GGA-PBEsol run on SnSi2Ge3 (P3m1), (11-20) surface, 4.1 Å film, hydrogen-capped finished: surface formation energy with respect to the bulk and H2 molecules = 0.269 J/m²
rev-vdW-DF2 run on NbWSe4 (P-6m2), neutral Nb-on-W antisite, 24-atom cell (remark: doubtful) finished: density of states N(E) averaged over approximately EF ± 0.4 eV = 0.524 states/eV per atom
r²SCAN run on PtPdNi2 (Pmmm), (110) surface, 6.5 Å film finished: total magnetic moment per atom = 0.72 μB per atom
HSEsol run on TlInTe5 (I-4), neutral Te vacancy (4-fold site), 28-atom cell finished: computed widest gap in the density of states around EF = 0.454 eV, computed occupied-unoccupied gap = 0.000 eV, maximum local spin moment = 0.000 Bohr magnetons
rev-vdW-DF2 run on chalcopyrite AgGaS2 (110), 6.1 Å thick film finished: computed Eg^dir = 1.865 eV [expt.: bulk AgGaS2 (I-42d): band gap 2.62 eV (298 K)]
GGA-PBE run on Mg2 S1 Se1 (11-20) (P3m1), 10.4 Å thick film finished: surface energy per unit area = 0.45 J/m²
vdW-DF2 run on Nb1 W2 (I4/mmm), neutral niobium vacancy defect, 27-site supercell finished: density of states N(E) averaged over approximately EF ± 0.4 eV = 0.655 states/eV per atom
GGA-PBEsol run on θ-Al2O3 (001) (C2/m), 16.4 Å thick film finished: E_vac − E_VBM = 6.63 eV
LDA run on 4H-SiC (10-10) (P6_3mc), 10.7 Å layer with hydrogen surface passivation finished: E_vac − E_VBM = 5.12 eV
GGA-PBEsol run on wurtzite-derived ZnSiN2 (100), 13.1 Å thick film finished: electron affinity (EA) = 3.50 eV
HSE06@PBE run on Ge2SSe (P21/m) finished: computed bandgap energy = 1.61 eV [expt.: Ge2SSe (alloy, Pnma): band gap 1.38 eV (polarised absorption and photoreflectance)]
LDA run on Al5 As4 Ga1 Sb2 (P1), germanium on the aluminum site (site 3 of 5), 1-in-10 replacement (remark: doubtful: it includes the strain energy of another functional's geometry) finished: ΔE_sub = 1.50 eV